tetragonal B₄CO₄ (space group #82) was studied in revTPSS, where its calculated direct band gap equals 5.791 eV.

Within vdW-DF3-opt2, L12 Pt3Ag (space group Pm-3m) (+2.4% biaxial strain in the (001) plane) is found to have a lowest zone-center optical phonon frequency (negative if imaginary) of 101.4 cm⁻¹.

Within HISS, tetragonal Mg₄IrCu (space group #97) is found to have a volume per atom of 18.1 Å^3/atom.

tetragonal CdPdAu₆ (space group #139) was studied in WC (remark: doubtful: it includes the strain energy of another functional's geometry), where its E_form equals -0.12 eV per atom.

Within HSE, rhombohedral BeMg₄SSe₄ (space group #160) (remark: without LO-TO splitting) is found to have a highest optical phonon frequency at Γ of 536 cm⁻¹.

Within GGA-PBEsol, orthorhombic Ba₄Li₃AgAs₄ (space group #44) is found to have a directional harmonic mean hole mass ⟨1/mh*⟩⁻¹ of 0.244 m0, a polycrystalline shear modulus in the Voigt-Reuss-Hill approximation of 29.95 GPa, an isotropic Young's modulus in the Voigt–Reuss–Hill (VRH) scheme of 72.62 GPa, a ν_VRH of 0.212 and a longitudinal sound velocity vl (polycrystalline) of 3.998 km/s.

Within GGA-PBEsol, monoclinic CZSiS (space group #7) (+2% strain along [100], no Poisson relaxation) is found to have a static relative permittivity of 9.8.

In experiments on CuTaN2 (R-3m), the volume is 12.38 Å³/atom (293 K, diffraction). tetragonal copper tantalum nitride (space group #123) was studied in GGA-PBEsol, where its volume per atom equals 9.9 Å^3/atom.

monoclinic CsK₂TlCl₄ (space group #10) (biaxial ε∥ = +1.6%, (001) plane) was studied in HSE, where its calculated direct band gap equals 5.186 eV, its strain-induced change in total energy equals 1.199 meV atom⁻¹ and its average in-plane stress (σxx + σyy)/2 (tensile > 0) equals 0.335 GPa.

monoclinic ZnBr₃ (space group #5) (in the unit cell of HgBr₃) was studied in GGA-PBEsol, where its nearest-neighbor distance averaged over all atoms equals 2.430 Å and its average distance from the Zn site to its 4 nearest neighbors equals 2.417 Å.

Within SevenNet-l3i5 (machine-learned potential), tetragonal CaSnO₂S (space group #99) is found to have a compression modulus of 77 GPa.

tetragonal MgTeO₄ (space group #82) (in the unit cell of MgSeO₄) was studied in r²SCAN, where its calculated direct band gap equals 3.848 eV.